Simulation summary

At the DFT-LDA level, the (100) surface of NbVB (space group I4/mmm) (9.9 Å film) shows a density of states within about 0.2 eV of the Fermi energy of 0.705 states/eV per atom.

At the SCAN level, Ta3B2 (space group P4/mbm) shows a density of states within about 0.4 eV of the Fermi energy of 0.263 states/eV per atom.

According to PBEsol+DMFT, the Lu(Ti) defect in ilmenite-type nickel(II) titanate (1 in every 8 substituted) (remark: not the ground state) has a largest local d moment surviving at long times in the paramagnet of 1.842 μB and a maximum equal-time d-shell moment of 1.891 μB.

At the HSEsol level, the (10-11) facet of Zn3Ni2Pd2 (space group R-3m) (10.5 Å thick layer) shows a work function of 4.12 eV.

At the r2SCAN+SOC level, the Y(Ca)^0 defect (8-fold site) in Pt4YCa3 (space group I4/mmm) (32 atoms per supercell) (remark: doubtful) shows a density of states within about 0.4 eV of the Fermi energy of 0.328 states/eV per atom.

According to r2SCAN meta-GGA, the In(Ga) defect (site 1 of 2) in ordered Ga0.75Al0.25P (space group C2221) (1 in every 12 substituted) has a ΔE_sub of 0.44 eV.

At the HISS level, the (1 0 0) facet of copper(I) oxide (Cu2O) (space group P43212) (3.7 Å thick layer) (remark: doubtful: a label or description may not fit the structure that was computed) shows a calculated band gap of 1.78 eV. Experiment gives bulk Cu2O (phase not stated) a band gap of 2.1 eV (direct, formed by oxidation in air at 1000-1030 C).

According to HSE06 hybrid DFT, the (001) surface of Cs2S (space group Pnma) (15.4 Å film) has an electron affinity of 0.81 eV.

At the r2SCAN meta-GGA level, chalcopyrite silver gallium telluride shows a bulk modulus K of 47 GPa. Measurements on it find a bulk modulus of 41.2 GPa (by x-ray diffraction under pressure, on a powder).

According to HSE12s, Co4Rh2Ir (space group C2/m) has a density of states within about 0.4 eV of the Fermi energy of 0.373 states/eV per atom, a spin polarization near the Fermi level of -35.50 % and a maximum spin magnetic moment on a single atom of 2.499 μB.

According to DFT (PBEsol), Zn2Cd2MgS5 (space group Imm2) has an E_f of -0.86 eV/atom.

At the PBE0 level, ordered RuSi0.5Ge0.5 (space group P21) shows a calculated band gap of 1.27 eV. In the lab, RuSi0.5Ge0.5 (alloy, P213) shows a band gap of 0.2 eV (electrical transport).

At the r2SCAN meta-GGA level, the Zn(Mg) defect in Sn2Mg (space group R32) (1 in every 8 substituted) (remark: doubtful) shows a density of states within about 0.4 eV of the Fermi energy of 0.407 states/eV per atom.

At the PET-OMat-S (machine-learned potential) level, the N(C) defect (site 1 of 2) in Hf4C3O (space group Cmmm) (1 in every 12 substituted) shows a ΔE_sub of -1.38 eV.

According to r2SCAN meta-GGA, the (1 0 0) facet of VNb2Si2 (space group P4/mbm) (13.0 Å thick layer) has a work function of 4.20 eV.

According to DFT (PBEsol), the (1 0 1) facet of Ti6CSb2 (space group Fm-3m) (4.8 Å thick layer) has a surface energy σ of 1.56 J/m².

According to HSEsol, a neutral B interstitial in Rh8Al (space group I4/mmm) (27-atom cell) has a density of states within about 0.4 eV of the Fermi energy of 0.901 states/eV per atom.

At the r2SCAN+SOC level, the O(N) defect (next to 3 Ca and 3 Nb) in Nb3HfCa4N8 (space group R-3m) (6.25% O-doped) shows a density of states within about 0.4 eV of the Fermi energy of 0.310 states/eV per atom.

At the PBE0 level, the As(P) defect (4-fold site) in Zn2Sr2P3 (space group P-1) (1 in every 12 substituted) shows a calculated maximum bandgap in the neighbourhood of the Fermi energy of 1.447 eV and a calculated ε(lowest unoccupied) − ε(highest occupied) of 1.447 eV.

According to MVS, the Zn(Hf) defect in rock salt hafnium mononitride (space group Fm-3m) (1 in every 16 substituted) has a density of states within about 0.4 eV of the Fermi energy of 0.267 states/eV per atom.

At the r2SCAN meta-GGA level, MgCs2I4 (space group I4/mmm) shows an effective mass of electrons of 0.47 m0.

At the DFT (PBEsol) level, PtPdFe2Hf4Sb4 (space group I-4) shows a directionally averaged hole effective mass (harmonic mean) of 1.247 m0, a G_Hill of 72.40 GPa, an aggregate Young's modulus Y (VRH) of 187.2 GPa, a highest Gamma-point phonon wavenumber of the calculated cell of 262.8 cm-1, an energy relative to the composition-weighted average of Hf2FePtSb2 and Hf2FePdSb2 in their I-42d forms of 0.140 meV atom⁻¹ and a ν (Hill average) of 0.293.

At the r2SCAN meta-GGA level, GaRuV (space group I4mm) shows a density of states within about 0.4 eV of the Fermi energy of 0.597 states/eV per atom.

According to DFT (PBEsol), Ni3V (space group Pmmn) has a density of states within about 0.2 eV of the Fermi energy of 0.833 states/eV per atom.